Computed values

| formula | space group | system | theory | result | experiment |
|---|---|---|---|---|---|
| PbO (plumbous oxide) | P21/c | - | r2SCAN meta-GGA | ε_elec from r2SCAN 6.22 | - |
| LiY3SiS7 | P63 | - | r2SCAN+rVV10 | magnetic moment per atom 0.00 μ_B/atom | - |
| Ga2ZrCl6 | R-3 | - | rVV10 | formation enthalpy -1.58 eV per atom | - |
| LaBi3 | Pm-3m | - | phonons alone in r2SCAN, at 300 K | electronic mean free path ℓ at T = 300 K calculated with r²SCAN 3.8 nm | - |
| Pd6Tl2B | Fm-3m | wavelength: 633, thickness: 10 | DFT (PBEsol) | minimum ħω_p over polarizations 4.04 eV; R at 633 nm 69 %; negative of the ratio of the real to the imaginary part of the permittivity at 633 nm 0.71; CIELAB L* 82; a* value 3; b* component in CIE L*a*b* color space 10 | - |
| NaPbLaSe3 | Cmcm | - | a calculation of effective masses (r2SCAN on HSE06's structure, without spin-orbit coupling) | larger of mean me* and mean mh* at the r²SCAN level 0.24 mₑ | - |
| AgScS2 | C2221 | - | G0W0 from r2SCAN (with r2SCAN's spin-orbit coupling added) | calculated minimum direct band gap (G0W0+SOC) 2.55 eV; calculated difference between the direct and fundamental band gaps (G0W0+SOC) 0.33 eV | - |
| P2Se2S | P1 | - | r2SCAN meta-GGA | optical dielectric constant 6.63 | - |
| MnP-type ruthenium monoarsenide | - | - | r2SCAN meta-GGA | formation enthalpy -0.31 eV per atom | - |
| PbGe2Se2S | Cc | - | r2SCAN+rVV10 | mean atomic volume 24.8 Å3/atom | - |
| Cs3PO4 | Imm2 | - | r2SCAN meta-GGA | mean atomic volume 22.4 Å3/atom | - |
| ScRhPd2H2 | C2 | - | phonons alone in r2SCAN, at 300 K | electronic mean free path ℓ at T = 300 K calculated with r²SCAN 12.6 nm | - |
| RbTh2PdAs3 | P-6m2 | - | derived from perturbation theory for the dielectric response (r2SCAN) | maximum refractive index n over all polarization directions 3.88; average Born effective charge of Pd -1.30 e | - |
| LiYZnTe3 | Cmc21 | - | r2SCAN+rVV10 | ρ_calc 4.98 g cm⁻³; E_coh 3.66 eV per atom | - |
| AcCl3 (actinium(III) chloride) | P63/m | temperature: 300 | Boltzmann equation in PET-MAD, on a structure that the potential relaxed and DFT didn't | average κL at 300 K (MLIP, BTE) 1.66 W/(m·K); phonon thermal conductivity in the direction of highest conductivity at 300 K from Boltzmann transport calculations with an ML potential 2.81 W/(m·K); phonon thermal conductivity κph in the direction where it is lowest, from the Boltzmann equation with an ML potential at 300 K 1.09 W/(m·K); lattice thermal conductivity anisotropy ratio κ_max/κ_min at 300 K (BTE, machine-learned potential) 2.57; isotopically pure mean κL at 300 K (MLIP, BTE) 1.67 W/(m·K); average phonon linewidth-to-frequency ratio at 300 K from the Boltzmann transport equation with a machine-learned interatomic potential 3.3 % | - |
| Rb3Sb2Br9 | P-3m1 | - | r2SCAN+rVV10 | me* 0.41 mₑ | - |
| γ-titanium monoaluminide | - | - | r2SCAN, from the optical spectrum | intraband plasma energy ħω_p 4.22 eV | - |
| KMn2AsSe | I4mm | - | r2SCAN meta-GGA | energy above the convex hull of competing phases -18 meV/atom | - |
| MgCu2-type ScFe2 | - | - | r2SCAN meta-GGA | ρ_calc 5.96 g cm⁻³; energy above the convex hull of competing phases -76 meV/atom; E_coh 4.62 eV per atom; total DOS at the Fermi energy 0.63 per eV per atom | - |
| RbBa4Zn2Al3Bi | P-6m2 | - | r2SCAN meta-GGA | formation enthalpy -0.42 eV per atom | - |
| Ti2O3(OH)2·2H2O | C2/m | - | r2SCAN+rVV10 | ρ_calc 2.71 g cm⁻³; energy above the convex hull of competing phases 41 meV/atom; E_coh 4.87 eV per atom | - |
| Li3RhH4 | I4/mmm | - | r2SCAN meta-GGA | ρ_calc 3.49 g cm⁻³; energy above the convex hull of competing phases -20 meV/atom; E_coh 2.92 eV per atom; total DOS at the Fermi energy 0.10 per eV per atom | - |
| Tl3Sb | R-3c | - | isotropic Eliashberg theory in r2SCAN | superconducting critical temperature Tc (isotropic Migdal–Eliashberg, r2SCAN) 3.7 K | - |
| Nb9O21(PO4) | C2 | - | r2SCANh | mean atomic volume 13.3 Å3/atom | Nb9O21(PO4) (I-4): volume 13.31 Å³/atom (diffraction) |